Simulation summary

[PET-OMat-S (machine-learned potential)] TiMoMgC (P63mc, no. 186) (remark: without LO-TO splitting): top zone-centre optical mode = 657 cm-1
[SCAN] LaYLiAl (P4mm, no. 99): electronic density of states near the Fermi level (within about 0.2 eV) = 0.605 states/eV per atom, mean magnitude of the group velocity on the Fermi surface = 2.786 10⁵ m/s
[WC] LaSH (P-6m2): calculated energy gap = 1.9 eV
[GW (G0W0 from HSE06)] B6P3AsSb2 (P3m1, no. 156): calculated minimum direct energy gap = 2.133 eV
[DFT (r2SCAN)] Cs3TaSe4 (I-42m): hole eff. mass (directional harmonic avg.) = 2.342 m0
[DFT (PBEsol)] UCuP2 (I4/mmm, no. 139): a = 3.723 Å, unit cell dimension c = 18.19 Å, theoretical density = 9.578 g/cm^3, average nearest-neighbor distance = 2.534 Å; vs measured: a = 3.803 Å (tabulated in-plane U-U distance); UCuP2 (tetragonal): density 9.01 g/cm³
[PET-OMat-S (machine-learned potential)] Zr2MnFeIr2Al2 (P-4m2) (remark: without LO-TO splitting): top zone-centre optical mode = 324 cm-1
[DFT (PBEsol)] Cu2GeSTe2 (Imm2, no. 44): electronic density of states near the Fermi level (within about 0.2 eV) = 0.262 states/eV per atom